InGa$_2$P$_3$ (space group P$\bar{4}$m2) | DD-RSH-CAM | calculated largest eigenvalue gap in the neighborhood of the Fermi level 2.034 eV | calculated electronic gap between occupied and empty levels 2.034 eV
BaH2At (space group Cm) | PBE0 (remark: doubtful: it relaxed to a cell whose proportions differ from the given one's by over 8%) | calculated largest eigenvalue gap in the neighborhood of the Fermi level 4.726 eV | calculated electronic gap between occupied and empty levels 4.726 eV
Zr$_3$SiO$_8$ (space group I$\bar{4}$2m), neutral V$_{\mathrm{Zr}}$ defect (8-fold site), 24-atom supercell | BLYP | calculated largest eigenvalue gap in the neighborhood of the Fermi level 3.570 eV | calculated electronic gap between occupied and empty levels 0.000 eV
Sr$_3$Ti$_2$SnO$_9$ (space group P$\bar{3}$m1) | vdW-DF-cx+U+SOC | calculated largest eigenvalue gap in the neighborhood of the Fermi level 2.933 eV | calculated electronic gap between occupied and empty levels 2.933 eV
CsHgTlCl$_6$ (space group P312), Pb$_{\mathrm{Tl}}$ defect, 1 out of 6 | TASK | calculated largest eigenvalue gap in the neighborhood of the Fermi level 1.752 eV | calculated electronic gap between occupied and empty levels 0.443 eV
ZrS$_2$ (space group C2/m), Se$_{\mathrm{S}}$ defect (site 2 of 3), x_Se = 4.17% | DFT-PBEsol | calculated largest eigenvalue gap in the neighborhood of the Fermi level 0.774 eV | calculated electronic gap between occupied and empty levels 0.774 eV [observed: undoped ZrS2 (P-3m1): band gap = 1.82 eV]
In2AlPSb2 (space group I-4m2), Ge substituting for Al, 1 in 5 | DFT-HSE06 | calculated largest eigenvalue gap in the neighborhood of the Fermi level 0.464 eV | calculated electronic gap between occupied and empty levels 0.000 eV
Rb2Mn3Se4 (space group Ibam), neutral Rb interstitial, 36-atom cell | HSE12s (remark: not the ground state) | calculated largest eigenvalue gap in the neighborhood of the Fermi level 2.035 eV | calculated electronic gap between occupied and empty levels 0.115 eV | total spin magnetic moment of the cell 59 μ_B | maximum local spin moment 4.616 μ_B
Pb5SSe3Te (space group I4mm), neutral Pb vacancy (next to 1 S and 5 Se), 30-atom cell | DFT-r2SCAN | calculated largest eigenvalue gap in the neighborhood of the Fermi level 0.889 eV | calculated electronic gap between occupied and empty levels 0.000 eV
2H-MoSe2 (space group P63/mmc) | HISS | calculated largest eigenvalue gap in the neighborhood of the Fermi level 1.459 eV | calculated electronic gap between occupied and empty levels 1.459 eV [observed: band gap = 1.2 eV (single crystal, optical absorption)]
ZrTiGe$_2$O$_8$ (space group Cm), neutral V$_{\mathrm{Ge}}$ defect (5-fold site), 36-atom supercell | DD-RSH-CAM (remark: doubtful) | calculated largest eigenvalue gap in the neighborhood of the Fermi level 2.502 eV
ordered In$_{0.6}$Al$_{0.4}$N (space group R$\bar{3}$m), neutral V$_{\mathrm{In}}$ defect (site 2 of 2), 40-atom supercell | DFT-HSE06 | calculated largest eigenvalue gap in the neighborhood of the Fermi level 2.025 eV | calculated electronic gap between occupied and empty levels 0.000 eV | total spin magnetic moment of the cell 3 μ_B | maximum local spin moment 0.188 μ_B [observed: In0.6Al0.4N (alloy, P63mc): optical gap = 2.3 eV (film, 298 K, apparent gap, high residual carrier concentration, optical transmittance)]
Rb$_3$PoH (space group R$\bar{3}$m) | SCAN0 | calculated largest eigenvalue gap in the neighborhood of the Fermi level 3.763 eV | calculated electronic gap between occupied and empty levels 3.763 eV
PbZrO$_3$ (space group Pbam), Hf$_{\mathrm{Zr}}$ defect, 1 out of 8 | r2SCAN0+SOC | calculated largest eigenvalue gap in the neighborhood of the Fermi level 4.625 eV | calculated electronic gap between occupied and empty levels 4.625 eV
Ti$_2$VO$_5$ (space group C2/c), neutral Vac$_{\mathrm{O}}$ defect (next to 3 Ti and 1 V), 32-atom supercell | DFT-HSE06 | calculated largest eigenvalue gap in the neighborhood of the Fermi level 0.503 eV | calculated electronic gap between occupied and empty levels 0.503 eV | total spin magnetic moment of the cell 12 μ_B | maximum local spin moment 2.442 μ_B
Sr$_5$Bi$_2$O$_2$ (space group P4/mmm), Sc$_{\mathrm{Sr}}$ defect (12-fold site), 1 out of 20 | DFT-PBEsol | calculated largest eigenvalue gap in the neighborhood of the Fermi level 0.479 eV | calculated electronic gap between occupied and empty levels 0.000 eV